Computed values

Task: estimate the PBE result for Sc₂YAl₃O₉ [Cmmm, orthorhombic] (at a pressure of 4 GPa).
Answer: volume 10 Å³ per atom

Task: estimate the PBE result for TlInBi₂F₈ [Cm, monoclinic] (uniaxially strained by +1% along [100], zero transverse strain).
Answer: mean nearest-neighbour distance 2.303 Å, shortest bond length from F to its first coordination sphere 2.164 Å and longest F bond length in the first coordination shell 2.482 Å

Q: What does r2SCAN give for Cu₃Sn₄O₁₂ [Im3̄, cubic]?
A: The heat of formation is -1.4 eV/atom.

Q: What does r2SCAN give for Pb₃ZrSn₂O₉ [Pmm2, orthorhombic]?
A: The average electron effective mass is 0.41 m0.

Q: What does GFN1-xTB (tight binding) give for In4PAs3 [Cmm2] (+1.2% biaxial strain in the (100) plane)?
A: The volume is 28 Å³ per atom.

Task: estimate the GFN1-xTB (tight binding) result for Si₂CN₄ [Aea2, orthorhombic] (+3.6% (001) biaxial strain, out-of-plane dimension fixed).
Answer: average electron effective mass 1.48 m0

Q: What does PBE give for AgCuNiSn [F4̄3m, cubic]?
A: The density of states N(E) averaged over approximately EF ± 0.2 eV is 0.416 states/eV per atom and the Fermi-surface average of vF is 8.015 10⁵ m/s.

Task: estimate the r2SCAN+SOC result for HfTi₃Nb₂N₆ [P3m1, trigonal] (remark: doubtful: it includes the strain energy of another functional's geometry).
Answer: heat of formation -1.6 eV/atom

Task: estimate the PBEsol result for LiC6 [P6/mmm] (-3% biaxial strain in the (0001) plane).
Answer: volume 8 Å³ per atom

Task: estimate the PBEsol result for Mn₂FePtNi₁₂ [Pmmm, orthorhombic] (-1% (010) biaxial strain).
Answer: magnetic moment 1.0 μB per atom

Q: What does LDA give for In2PSb [P-4m2] (P-4m2 order with 33% unlike pairs) (remark: doubtful: it includes the strain energy of another functional's geometry)?
A: The heat of formation is -0.1 eV/atom.

Q: What does GLLB-SC give for CaCdZnS₃ [P3m1, trigonal]?
A: The hole effective mass (harmonic mean over directions) is 0.761 m0.

Task: estimate the PET-OMat-S (machine-learned potential) result for PbCdSeTe [R3m, rhombohedral] (+1.2% (101̄0) biaxial strain).
Answer: volume 30 Å³ per atom

Q: What does optB88-vdW give for trigonal elemental selenium [P3₂21, trigonal] (-2% [0001] uniaxial strain)?
A: The volume is 26 Å³ per atom.
In experiments on unstrained Se (P3121), the volume is 27.26 Å³/atom (diffraction).

Q: What does PBE give for Mn₃Ga [Pm, monoclinic]?
A: The calculated band gap Eg is 0.0 eV.
As measured, Mn3Ga (tetragonal DO22, I4/mmm) has a band gap of 0 eV (a metal, no gap).

Task: estimate the HSEsol result for BaSrRuTiO6 [F-43m].
Answer: calculated band gap Eg 0.0 eV

Q: What does r2SCAN+rVV10 give for NbSbBr [P3m1, trigonal] (-0.5% (0001) biaxial strain)?
A: The density of states N(E) averaged over approximately EF ± 0.2 eV is 0.583 states/eV per atom and the Fermi-surface average of vF is 4.005 10⁵ m/s.

Task: estimate the HSE06@PBE result for Ga₂AlN₃ [P3m1, trigonal] (+1.6% (101̄0) biaxial strain, out-of-plane dimension fixed).
Answer: calculated band gap Eg 3.4 eV
Experiment gives Ga2AlN3 (alloy, P63mc) a band gap of 4.09 eV (film, photoluminescence peak).

Q: What does PBE give for ditantalum pentoxide [Pmmn, orthorhombic] (-1.5% (100) biaxial strain)?
A: The volume is 14 Å³ per atom.
In experiments on unstrained Ta2O5 (Pmmm), the volume is 12.73 Å³/atom (diffraction).

Task: estimate the PBEsol result for nickeline (nickel monoarsenide) (-3% (0001) biaxial strain) (remark: without LO-TO splitting).
Answer: maximum zone-center phonon frequency (no LO-TO splitting) 261 cm-1

Task: estimate the SCAN result for NaLiSn₄As₄ [P2/m, monoclinic] (-1.6% (001) biaxial strain).
Answer: calculated band gap Eg 0.0 eV

Task: estimate the vdW-DF2 result for PbFCl-type SrFCl.
Answer: volume 21 Å³ per atom
Experiment gives it a volume of 19.74 Å³/atom (diffraction).

Q: What does MACE-MPA-0 (machine-learned potential) give for BaSnZr₂O₆ [Pmm2, orthorhombic] (remark: without LO-TO splitting)?
A: The maximum zone-center phonon frequency (no LO-TO splitting) is 669 cm-1.

Task: estimate the PBEsol result for CoNi3Cu2Sn2 [Pm] (+1.6% biaxial strain in the (010) plane).
Answer: volume 13 Å³ per atom

Q: What does r2SCAN give for PtAgCuAl [Pmmm] (-1% uniaxial strain along [010])?
A: The density of states N(E) averaged over approximately EF ± 0.2 eV is 0.350 states/eV per atom, the Fermi-surface average of vF is 7.687 10⁵ m/s, the elastic strain energy is 0.328 meV atom⁻¹ and the uniaxial stress (+ tensile, − compressive) is -0.468 GPa.

Q: What does PBEsol give for Li2HgBi [F-43m] (on the lattice of Li2AuBi)?
A: The density of states N(E) averaged over approximately EF ± 0.2 eV is 0.530 states/eV per atom and the Fermi-surface average of vF is 5.572 10⁵ m/s.

Task: estimate the PET-MAD-S 1.6 (machine-learned potential) result for SnPb₂C₃ [Imm2, orthorhombic].
Answer: heat of formation 1.2 eV/atom

Q: What does r2SCAN give for a 2D sheet of TaWTe₃S?
A: The mean nearest-neighbour distance is 2.595 Å, the thickness t measured between outermost atomic centres is 3.916 Å, the a-axis length is 7.070 Å, the b-axis lattice constant is 12.28 Å and the mean first-shell distance ⟨R⟩ for the Ta site is 2.414 Å.

Q: What does PBEsol give for ordered Ge₀.₇₅Si₀.₂₅ [P3m1, trigonal] (-0.75% (0001) biaxial strain)?
A: The elastic strain energy is 1.492 meV atom⁻¹ and the average in-plane stress (tensile positive) is -1.446 GPa.

Q: What does RPBE+D3 give for Ga₂S₂Se [P3̄m1, trigonal]?
A: The density of states N(E) averaged over approximately EF ± 0.2 eV is 0.415 states/eV per atom.

Q: What does PBE+U give for CsNiSnO₄ [P2₁, monoclinic]?
A: The magnetic moment is 0.0 μB per atom.

Task: estimate the SevenNet-l3i5 (machine-learned potential) result for BaAlAsO₃F₂ [P6̄2c, hexagonal].
Answer: lowest Γ-point phonon frequency excluding acoustic modes (imaginary reported as negative) -114.6 cm-1